DFT results

According to B1WC, IrCoV2Si2 (No. 115) (+2% strain applied along the [110] axis) has a theoretical E_gap of 1.12 eV.

According to HSEsol, Ca2Ni2O5 (P4/mmm) (remark: doubtful) has a theoretical E_gap of 0.86 eV.

At the HSE06+D3 level, SnMgO2 (No. 74) shows a theoretical E_gap of 2.42 eV.

According to r2SCAN, calcite-type indium orthoborate has a theoretical E_gap of 3.57 eV. Measurements on it find a band gap of 5.4 eV (powder).

According to LDA, PbAgSeF (No. 129) has a theoretical E_gap of 1.05 eV.

According to r2SCAN+SOC, Bi3La4Te (No. 65) has a theoretical E_gap of 0.00 eV.

According to HSE12s, C8H18N2Se4 (No. 12) (constrained to the C8H18N2S4 lattice) has a theoretical E_gap of 2.17 eV.

At the PBEsol level, Sn2GeSeTe2 (P3m1) shows a theoretical E_gap of 0.18 eV.

According to HSE06, WNiAs2 (No. 194) (constrained to the NiWP2 lattice) has a theoretical E_gap of 0.00 eV.

According to HSE06, TiMn2NiO6 (No. 146) has a theoretical E_gap of 2.15 eV.

At the LDA level, TiHgK2Se4 (No. 121) shows a theoretical E_gap of 1.64 eV.

At the HSE06 level, VTaSe5 (No. 2) shows a theoretical E_gap of 0.00 eV.

At the HSE06 level, BiLi2TlCl6 (No. 148) shows a theoretical E_gap of 4.28 eV.

According to PBEsol, Nb2O5 (C2/m) (+4.5% shear strain between [001] and [010]) has a theoretical E_gap of 2.60 eV. As measured, unstrained Nb2O5 (U3O8 type) has a band gap of 3.3 eV.

At the HSE06 level, GaZn4Y (No. 65) shows a theoretical E_gap of 0.00 eV.

At the PBEsol level, BiGaPd2Hf2 (No. 115) shows a theoretical E_gap of 0.23 eV.

At the mBEEF level, Ti3Rh (Cmcm) shows a theoretical E_gap of 0.00 eV.

According to SG4, Ni3AgCu4In4 (P3m1) has a theoretical E_gap of 0.00 eV.

At the B3LYP level, silver metasilicate (No. 19) ((001) biaxial strain, ε = -0.75%) shows a theoretical E_gap of 2.41 eV.

According to PBEsol, CaBaSb (No. 129) has a theoretical E_gap of 0.00 eV.

According to HSE06+D3, carbon dioxide (No. 62) (under 2 GPa pressure) has a theoretical E_gap of 8.54 eV.

At the HSE06 level, SnBa4H10 (No. 87) shows a theoretical E_gap of 1.87 eV.

At the vdW-DF-cx level, Ru2PtCoSi5 (No. 156) shows a theoretical E_gap of 0.00 eV.

According to HSE06, Ga4CdS7 (No. 15) has a theoretical E_gap of 2.13 eV.

According to HSE06, SnTiCa2PN3 (No. 6) (constrained to the Ca2ZrSnPN3 lattice) has a theoretical E_gap of 0.63 eV.

According to WC, Hg3MgSe3Te (No. 156) has a theoretical E_gap of 0.00 eV.

According to HSE06, Ga3Al3Ag8 (No. 6) (ordered, space group Pm, 42% unlike pairs) has a theoretical E_gap of 0.00 eV.

According to r2SCAN, Al3Zn2NiY3 (No. 189) has a theoretical E_gap of 0.00 eV.

According to LDA, HgPb3SSe3 (No. 6) (constrained to the Cd3HgSSe3 lattice) has a theoretical E_gap of 0.21 eV.

According to HSE06, bismuth(III) telluride (No. 43) ((100) biaxial strain, ε = +1%) has a theoretical E_gap of 0.66 eV. Measurements on unstrained Bi2Te3 (trigonal, R-3m) find a band gap of 0.13 eV.

At the rMGGAC level, MgNa2I4 (No. 65) shows a theoretical E_gap of 4.70 eV.

According to r2SCAN-L, ThSi2-type yttrium disilicide (No. 141) ((001) biaxial strain, ε = +1.2%) has a theoretical E_gap of 0.00 eV. In the lab, unstrained YSi2 (phase not stated) shows a band gap of 0 eV (metallic, no gap).